Calculated properties

Experiment gives Ru (P63/mmc) a product of resistivity and mean free path of 5.06 10⁻¹⁶ Ω m² (film, by Fuchs' model, Fuchs-Sondheimer fit of resistivity against thickness). With r2SCAN meta-GGA, we obtain for ruthenium (Ru) (Fm-3m) a N(E) within ~0.4 eV of EF of 1.039 states/eV per atom, a direction-averaged ωp of 10.73 eV and a ρ0λ averaged over transport directions of 3.518 10⁻¹⁶ Ω m².

Calculations on MgZnCd2Te4 (P-4m2) (2 + 2 superlattice) with DFT (PBEsol) yield a ΔEf of -0.48 eV atom⁻¹.

Calculations on a two-dimensional structure of germanium diselenide (GeSe2) (two layers, turned 180°, Se over Se) with DFT-LDA yield a N(E) within ~0.2 eV of EF of 0.325 states/eV per atom.

Calculations on a two-dimensional structure of Cr2Se2Te (two layers, turned 180°, Te over Cr) with r²SCAN+rVV10 yield a calculated VBM–CBM gap of 0.00 eV.

Calculations on NaLiAs2Se4 (Cm) (2 + 2 superlattice) with DFT (PBEsol) yield an orientationally averaged effective hole mass (harmonic average) of 0.631 m0.

Calculations on a two-dimensional structure of CdSc2Se4 (two layers, turned 180°, Se over Sc) with PBE+D3(BJ) (remark: doubtful) yield an EA of 4.12 eV.

Calculations on InAlAs2 (R3m) with RPBE yield an electron effective mass m* of 0.04 m0.

Calculations on BaSrPt2AsP (P3m1) (1 + 1 superlattice) with DFT (PBEsol) yield a mean atomic volume of 23.5 Å³ per atom.